Simulation summary

- HfMoN$_2$W$_2$ (P4mm, tetragonal): SevenNet-0 (machine-learned potential) (remark: without LO-TO splitting) highest Γ-point phonon frequency 673 1/cm
- ScTa (P4/mmm): MACE-MPA-0 (machine-learned potential) (remark: without LO-TO splitting) highest Γ-point phonon frequency 81 1/cm
- B20 CoSi, (001)-plane biaxial strain: +3.6%, cell clamped out of plane: MACE-MPA-0 (machine-learned potential) (remark: without LO-TO splitting) highest Γ-point phonon frequency 369 1/cm [measured: unstrained CoSi (B20 cubic, P213): highest zone-centre phonon = 423.4 cm⁻¹ (single crystal, 40 K, inelastic neutron scattering)]
- CsP$_2$Ti$_2$ (I4/mmm, tetragonal): MACE-MPA-0 (machine-learned potential) (remark: without LO-TO splitting) highest Γ-point phonon frequency 313 1/cm
- BeCdSSe (P3m1, trigonal): PET-MAD-S 1.6+D3(BJ) (machine-learned potential) (remark: without LO-TO splitting) highest Γ-point phonon frequency 530 1/cm
- GeMg$_4$O$_8$Zr (C2/m, monoclinic): rigid-ion Morse (force field) (remark: without LO-TO splitting) highest Γ-point phonon frequency 861 1/cm
- LaO$_6$Sc$_3$ (R3, rhombohedral): RPBE (remark: without LO-TO splitting) highest Γ-point phonon frequency 624 1/cm
- C (Fd-3m): LDA (remark: without LO-TO splitting) highest Γ-point phonon frequency 1346 1/cm [measured: highest zone-centre phonon = 1332.3 cm⁻¹ (diamond, triply degenerate, only first-order mode, Raman)]
- C$_2$NbSi (P3m1, trigonal): SevenNet-l3i5 (machine-learned potential) (remark: without LO-TO splitting) highest Γ-point phonon frequency 819 1/cm
- zincblende CdSe (F-43m, cubic), +3% [001] uniaxial strain, lateral dimensions fixed: vdW-DF-C09 (remark: without LO-TO splitting) highest Γ-point phonon frequency 169 1/cm [measured: unstrained CdSe (zincblende, F-43m): zone-centre TO phonon = 169 cm⁻¹ (300 K)]
- Mg$_2$O$_6$SiSn (R3, rhombohedral), +1.2% axial strain in the [0001] direction: PBE (remark: without LO-TO splitting) highest Γ-point phonon frequency 669 1/cm
- wurtzite AlP, -2% axial strain in the [1-100] direction: PBEsol (remark: without LO-TO splitting) highest Γ-point phonon frequency 438 1/cm